Calculated properties

| formula | space group | case | method | remark | result | observed |
|---|---|---|---|---|---|---|
| BaCeAs2 | P63/mmc, hexagonal | - | r²SCAN+rVV10 | - | relative weight of four-phonon processes in the scattering of heat-conducting phonons at 300 K (r2SCAN Boltzmann transport) 9 %; κ_L along the highest-κ direction at 300 K (r2SCAN, BTE) 7.41 W/mK | - |
| TlPb6S7 | P-1, triclinic | - | r2SCAN meta-GGA | - | volume 27 Å³/atom | - |
| ScNb4GaSi3 | Pc, monoclinic | - | PBEsol, at 300 K with vibrations | - | vibrationally corrected PBEsol equilibrium volume at 300 K 16.35 Å³/atom | - |
| AgScS2 | R-3m | - | HSE06 hybrid DFT | - | enthalpy of formation -1.4 eV atom⁻¹ | - |
| MgTiF6 | Fm-3m | - | HSE06 hybrid DFT | - | computed VBM–CBM gap 6.9 eV | - |
| PdThN | P4/nmm, tetragonal | - | r²SCAN+rVV10 | - | density 10.02 g/cm^3; signed distance to the hull of all other phases (positive above) 117 meV atom⁻¹; cohesive energy (E_coh) 6.52 eV atom⁻¹; DOS at the Fermi level 0.21 per eV per atom | - |
| Th2Co2Sn | Immm, orthorhombic | - | r2SCAN meta-GGA | - | magnetization M 0.0 μ_B/atom | - |
| 2H-LiNbS2 | P63/mmc | - | r2SCAN meta-GGA | - | ε_inf 11.59 | - |
| VRuAs | Pnma | - | r2SCAN meta-GGA | - | largest site-resolved magnetic moment 1.82 μ_B; J_s 0.00 T; abs(P(E_F)) 0.0 %; lowest energy among non-FM spin configurations, referenced to FM -99 meV per magnetic atom | - |
| Na4Al3Ti3O12Cl | P-43n, cubic | - | r2SCAN meta-GGA | - | enthalpy of formation -2.9 eV atom⁻¹ | - |
| HfZnPN | R-3m | - | DFT (PBEsol) | - | enthalpy of formation -1.0 eV atom⁻¹ | - |
| Ca3PbSn2 | Cmcm | - | r²SCAN, for the best-conducting or the mean polarisation | above a zero of ε1 at 0.77 eV that is too damped to count | lowest plasmon energy for the most conductive or the average polarisation 11.73 eV | - |
| Zr2N2Se | P63/mmc, hexagonal | - | r2SCAN meta-GGA | - | magnetization M 0.0 μ_B/atom | - |
| Tl2Pd5Se6 | R-3m, rhombohedral | - | DFT (PBEsol) | - | enthalpy of formation -0.4 eV atom⁻¹ | - |
| cubic BaZrO3 | Pm-3m | - | DFT (PBEsol) | - | enthalpy of formation -3.4 eV atom⁻¹ | formation enthalpy -1780 kJ/mol (298 K, Barin's thermochemical tables) |
| delafossite LaCuO2 | R-3m, rhombohedral | temperature: 300, grain: 20 | r2SCAN meta-GGA | - | κ_L along the highest-κ direction at 300 K (r2SCAN, BTE) 20.90 W/mK; isotropic average of the lattice thermal conductivity tensor at 300 K without isotopic disorder (phonon Boltzmann equation, r2SCAN meta-GGA) 15.46 W/mK; relative weight of four-phonon processes in the scattering of heat-conducting phonons at 300 K (r2SCAN Boltzmann transport) 17 %; phonon MFP at 50% of cumulative κ_L at 300 K from the Boltzmann transport equation with r2SCAN 187.7 nm | - |
| Ca2PbI6 | R-3m, rhombohedral | - | HSE06 hybrid DFT | - | computed VBM–CBM gap 3.3 eV | - |
| SrNb2V2O11 | Cm, monoclinic | - | r2SCAN meta-GGA | - | magnetization M 0.0 μ_B/atom | - |
| ordered Ta0.5Nb0.5O2Cl | P21/m, monoclinic | - | r²SCAN+rVV10 | - | vertical energy spacing from the valence band edge to the next band below 0.12 eV; smallest splitting between the lowest and next conduction bands near the conduction band minimum 0.18 eV; smallest separation ΔE_min to the next band for near-edge hole states 0.01 eV; average in-plane electron effective mass 0.36 m_e | - |
| chalcopyrite zinc silicon arsenide | - | temperature: 300 | Boltzmann equation in r²SCAN | - | κ_l,avg at T = 300 K (r²SCAN) 22.1 W/mK; minimum over directions of the lattice thermal conductivity κ_l at 300 K from r2SCAN Boltzmann transport 20.88 W/mK; anisotropy factor κ_lat(max)/κ_lat(min) at T = 300 K from the BTE with the r2SCAN meta-GGA 1.09; mean relative phonon linewidth at 300 K (BTE, r2SCAN) 0.5 %; fraction of the phonon thermal conductivity carried by interband tunneling at 300 K (r2SCAN BTE) 1 % | thermal conductivity 0.14 W/(cm K), or 14 W/(m K) (300 K) |
| Tl2PbZr2S4 | P-3m1 | - | r²SCAN+rVV10 | - | magnetization M 0.0 μ_B/atom | - |
| GePS | Cmcm, orthorhombic | - | r²SCAN, of the electrons alone | - | refractive index (RI) 2.715; birefringence Δn 0.403 | - |
| AcRu3Si2 | P6/mmm | - | r2SCAN meta-GGA | - | enthalpy of formation -0.6 eV atom⁻¹ | - |
| KNb2O5 | Cmmm, orthorhombic | - | r2SCAN meta-GGA | - | density 5.07 g/cm^3; signed distance to the hull of all other phases (positive above) 27 meV atom⁻¹; cohesive energy (E_coh) 6.25 eV atom⁻¹; DOS at the Fermi level 0.20 per eV per atom | - |
| NiAs-type manganese selenide | - | - | HSE06 hybrid DFT | - | computed VBM–CBM gap 2.1 eV | MnSe (NaCl type, Fm-3m): band gap 2.5 eV |
| Na2ZnBr4 | Pnma | - | r²SCAN+rVV10 | - | mean refractive index change per unit pressure 27.54 10⁻³ per GPa; stress-optical constant C_max 7.6 per TPa; maximum acousto-optical figure of merit n⁶p²/(ρv³) for longitudinal sound waves 23.64 10⁻¹⁵ s³/kg; maximum n⁷p²/(ρv) for Brillouin scattering 194.6 10⁻⁹ m² s/kg | - |
| B2 iron rhodium | - | - | DFT (PBEsol) | - | largest site-resolved magnetic moment 3.06 μ_B; J_s 0.00 T; abs(P(E_F)) 0.0 %; lowest energy among non-FM spin configurations, referenced to FM -93 meV per magnetic atom | ordered moment 3 μB (CsCl structure, for Fe, neutron scattering), saturation moment per atom 1.85 μB (CsCl-type, polycrystal, 52.0 at.% Rh; high-temperature ferromagnetic phase, extrapolated to 0 K, magnetization) |
| ScReAl | Imma, orthorhombic | - | DFT (PBEsol) | - | volume 17 Å³/atom | - |
| Mg2Zn2Mo5N9 | P3m1, trigonal | - | r2SCAN meta-GGA | - | enthalpy of formation -0.7 eV atom⁻¹ | - |
| BaPtBi3 | I4mm, tetragonal | wavelength: 633, thickness: 10 | DFT (PBEsol) | - | lowest plasma energy ħω_p over all polarisations 2.70 eV; ratio of the two largest principal plasma energies (smaller/larger) 1; reflectivity at 633 nm 58 %; quasi-static Q_LSPR (−ε_1/ε_2) at 633 nm 0.25; L* value 78; a* (+ red, − green) 4 | - |
| CsLaMgTe3 | Cmcm, orthorhombic | element: Cs | a learned potential, harmonic, on a structure that the potential relaxed and DFT didn't | - | frequency of the softest zone-centre optic mode with a machine-learning interatomic potential (negative when imaginary) 21 cm-1; highest zone-centre mode wavenumber from an ML force field neglecting LO/TO splitting 286 cm-1; phonon ω_min over cell-doubling q (ML potential, < 0 if imaginary) 7 cm-1; most negative phonon frequency (MLIP, 0 if no imaginary modes) 0 cm-1; upper limit of the phonon spectrum predicted by an ML potential 288 cm-1; first moment of the normalised phonon DOS from a machine-learned potential 108 cm-1 | - |
| Sr6PdCd2 | P-62m | wavelength: 633, thickness: 10 | DFT (PBEsol) | - | lowest plasma energy ħω_p over all polarisations 2.29 eV; reflectivity at 633 nm 68 %; quasi-static Q_LSPR (−ε_1/ε_2) at 633 nm 1.14; L* value 84; a* (+ red, − green) -1; b* value 13 | - |